Simulation summary

| compound | symmetry | system | theory | result | expt. |
|---|---|---|---|---|---|
| Ca6Se3TeS2 | C2/m, monoclinic | - | WC | theoretical band gap 1.86 eV | - |
| Ta2O5 | Pmmn, orthorhombic | (001) in-plane biaxial strain of -3% | r²SCAN | volume 13.3 Å³ per atom | unstrained Ta2O5 (Pmmm): volume = 12.73 Å³/atom (diffraction) |